{"compound": "VMo4", "space_group": "Fmmm", "method": "PET-OMAD-S (machine-learned potential)", "remark": "without LO-TO splitting", "highest zone-center phonon frequency [cm-1]": 268}
{"compound": "Mg3CdO4", "space_group": "Pm-3m", "system": "+2% biaxial strain in the (110) plane, other dimensions held", "method": "GGA-PBEsol", "remark": "without LO-TO splitting", "highest zone-center phonon frequency [cm-1]": 540}
{"compound": "SnTiTe4", "space_group": "Imma, orthorhombic", "method": "MACE-MPA-0 (machine-learned potential)", "remark": "without LO-TO splitting", "highest zone-center phonon frequency [cm-1]": 215}
{"compound": "SnHfO4", "space_group": "Cmmm, orthorhombic", "method": "GGA-PBEsol", "remark": "without LO-TO splitting", "highest zone-center phonon frequency [cm-1]": 762}
{"compound": "VSSe", "system": "nanosheet, biaxial in-plane strain ε = +1%", "method": "BLYP", "remark": "without LO-TO splitting", "highest zone-center phonon frequency [cm-1]": 366}
{"compound": "zinc-blende InAs", "space_group": "F-43m, cubic", "system": "-0.75% axial strain in the [111] direction", "observed": "unstrained InAs (F-43m): highest zone-centre phonon = 216.3 cm⁻¹ (Raman line scan)", "method": "LDA", "remark": "without LO-TO splitting", "highest zone-center phonon frequency [cm-1]": 217}
{"compound": "Al4P2AsSb", "space_group": "Pmm2", "method": "LDA", "remark": "without LO-TO splitting", "highest zone-center phonon frequency [cm-1]": 407}
{"compound": "WGeO4", "space_group": "Cmmm", "method": "GGA-PBEsol", "remark": "without LO-TO splitting", "highest zone-center phonon frequency [cm-1]": 736}
{"compound": "ordered NiGe0.125Si0.875", "space_group": "Pm, monoclinic", "method": "PET-OMat-S (machine-learned potential)", "remark": "without LO-TO splitting", "highest zone-center phonon frequency [cm-1]": 400}
{"compound": "C", "system": "nanosheet, uniaxial strain of +2.4% in the sheet plane, transverse to the shortest primitive vector", "method": "GGA-PBEsol", "remark": "without LO-TO splitting", "highest zone-center phonon frequency [cm-1]": 1552}
{"compound": "InGa2P2Bi", "space_group": "P3m1, trigonal", "method": "PET-OMAD-S (machine-learned potential)", "remark": "without LO-TO splitting", "highest zone-center phonon frequency [cm-1]": 344}
{"compound": "ordered Mg0.5Zn0.5O", "space_group": "R-3m, rhombohedral", "system": "-2% axial strain in the [0001] direction", "method": "r²SCAN", "remark": "without LO-TO splitting", "highest zone-center phonon frequency [cm-1]": 639}
{"compound": "AlZr", "space_group": "P4/mmm, tetragonal", "method": "r²SCAN", "remark": "without LO-TO splitting", "highest zone-center phonon frequency [cm-1]": 285}
{"compound": "AgNa2TlO2", "space_group": "I4mm, tetragonal", "method": "MACE-MPA-0+D3(BJ) (machine-learned potential)", "remark": "without LO-TO splitting", "highest zone-center phonon frequency [cm-1]": 496}
{"compound": "NiCo2Fe", "space_group": "C2/m, monoclinic", "method": "EAM (force field)", "remark": "without LO-TO splitting", "highest zone-center phonon frequency [cm-1]": 323}
{"compound": "AlInZn3O6", "space_group": "R3m, rhombohedral", "system": "-1% axial strain in the [0001] direction", "method": "GGA-PBEsol", "remark": "without LO-TO splitting", "highest zone-center phonon frequency [cm-1]": 685}
{"compound": "In3Ga4N2As5", "space_group": "R3m", "method": "PET-OMAD-S (machine-learned potential)", "remark": "without LO-TO splitting", "highest zone-center phonon frequency [cm-1]": 572}
{"compound": "SnZnN2", "space_group": "R-3m, rhombohedral", "method": "GGA-PBEsol", "remark": "without LO-TO splitting", "highest zone-center phonon frequency [cm-1]": 547}
{"compound": "ZnPbS2", "space_group": "R-3m, rhombohedral", "method": "GGA-PBEsol", "remark": "without LO-TO splitting", "highest zone-center phonon frequency [cm-1]": 269}
{"compound": "ZnHg2S3", "space_group": "P3m1, trigonal", "method": "Stillinger-Weber (force field)", "remark": "without LO-TO splitting", "highest zone-center phonon frequency [cm-1]": 445}
{"compound": "SnMgN2", "space_group": "P3m1, trigonal", "system": "P = 12 GPa", "method": "GGA-PBEsol", "remark": "without LO-TO splitting", "highest zone-center phonon frequency [cm-1]": 701}
{"compound": "Al2AsSb", "space_group": "P-4m2", "method": "GGA-PBEsol", "remark": "without LO-TO splitting", "highest zone-center phonon frequency [cm-1]": 356}
{"compound": "PdFe", "space_group": "Pm-3m, cubic", "method": "GGA-PBEsol", "remark": "not the ground state; without LO-TO splitting", "highest zone-center phonon frequency [cm-1]": 185}
{"compound": "wurtzite SiGe", "space_group": "P63mc", "system": "+3.6% biaxial strain in the (0001) plane, other dimensions held", "observed": "Si0.5Ge0.5 (diamond-type random alloy, Fd-3m): highest zone-centre phonon = 490 cm⁻¹ (film, 300 K, Raman scattering)", "method": "vdW-DF-cx", "remark": "without LO-TO splitting", "highest zone-center phonon frequency [cm-1]": 377}